{"compound": "rock-salt caesium fluoride", "system": "+3% biaxial strain in the (001) plane, other dimensions held", "method": "HSE06@PBE", "computed band gap [eV]": 7.3, "observed": "unstrained CsF (rocksalt, Fm-3m): band gap = 9.9 eV"}
{"compound": "ZrSi₄GeN₈", "space_group": "No. 82", "method": "HSE06@PBE", "computed band gap [eV]": 3.8}
{"compound": "MgBrI", "space_group": "P3m1", "system": "-0.8% uniaxial strain along [11-20]", "method": "LDA", "computed band gap [eV]": 3.0}
{"compound": "boron nitride", "space_group": "No. 42", "system": "-2% uniaxial strain along [001]", "method": "rev-vdW-DF2", "computed band gap [eV]": 3.5, "observed": "unstrained BN (hexagonal, P63/mmc): band gap = 6.0 eV (direct)"}
{"compound": "RbSrInP2", "space_group": "P-4m2", "method": "PBE0@PBE", "computed band gap [eV]": 1.8}
{"compound": "In3BAs4", "space_group": "Pm", "system": "+1.5% uniaxial strain along [010]", "method": "LDA", "computed band gap [eV]": 0.0}
{"compound": "ordered Ta₀.₅Nb₀.₅N", "space_group": "No. 25", "method": "rSCAN", "computed band gap [eV]": 0.0}
{"compound": "Cs2AgYCl6", "space_group": "Fm-3m", "method": "HSE03", "computed band gap [eV]": 5.2}
{"compound": "NiO", "space_group": "P42/mmc", "system": "-2% uniaxial strain along [100]", "method": "HSE06", "computed band gap [eV]": 2.2, "observed": "unstrained NiO (rocksalt (cubic), Fm-3m): band gap = 4.3 eV"}
{"compound": "Ta₂NbN₃", "space_group": "No. 26", "system": "+0.5% biaxial strain in the (100) plane", "method": "PBE", "computed band gap [eV]": 0.0}
{"compound": "carborundum", "space_group": "No. 51", "system": "on the lattice of GeC", "method": "r²SCAN", "computed band gap [eV]": 0.0, "observed": "unstrained SiC (6H, P63mc): band gap = 2.9 eV"}
{"compound": "ordered Sn₀.₃Si₀.₇", "space_group": "No. 119", "system": "+0.75% uniaxial strain along [001]", "method": "optB88-vdW", "computed band gap [eV]": 0.0}
{"compound": "CaSrNb2O6", "space_group": "Pmm2", "method": "r²SCAN", "computed band gap [eV]": 0.0}
{"compound": "PdAuAl₄", "space_group": "No. 166", "method": "PBEsol", "computed band gap [eV]": 0.0}
{"compound": "FeAsCl", "space_group": "Pmn21", "system": "at 2.5 GPa", "method": "GW (G0W0 from PBE)", "computed band gap [eV]": 0.4}
{"compound": "Bi2SeTe2", "system": "sheet", "method": "HSE06", "computed band gap [eV]": 1.3}
{"compound": "ordered GaP₀.₅As₀.₅", "space_group": "No. 156", "method": "GW (G0W0 from PBEsol)", "computed band gap [eV]": 1.5, "observed": "GaP0.5As0.5 (alloy, F-43m): band gap = 2.05 eV"}
{"compound": "WSSe", "space_group": "No. 156", "method": "LDA", "computed band gap [eV]": 0.5, "observed": "WSSe (P3m1): optical gap = 1.84 eV (film, 1 layer, photoluminescence band centre)"}
{"compound": "Sn₂CGe", "space_group": "No. 187", "method": "LDA", "computed band gap [eV]": 0.0}
{"compound": "TiCr3N4", "space_group": "Pm-3m", "method": "PBEsol", "remark": "not the ground state", "computed band gap [eV]": 0.0}
{"compound": "ZrSnSe₄", "space_group": "No. 10", "system": "-3% biaxial strain in the (100) plane", "method": "PBE", "computed band gap [eV]": 0.0}
{"compound": "MgBeZn2S4", "space_group": "R3m", "system": "+2.4% uniaxial strain along [1-100]", "method": "HSE06", "computed band gap [eV]": 3.9}
{"compound": "SnWO₅", "space_group": "No. 6", "system": "at 16 GPa", "method": "GLLB-SC", "computed band gap [eV]": 1.9}
{"compound": "MnC2O6", "space_group": "P21/c", "system": "+2.4% biaxial strain in the (001) plane, other dimensions held", "method": "r²SCAN+D3(BJ)", "computed band gap [eV]": 2.0}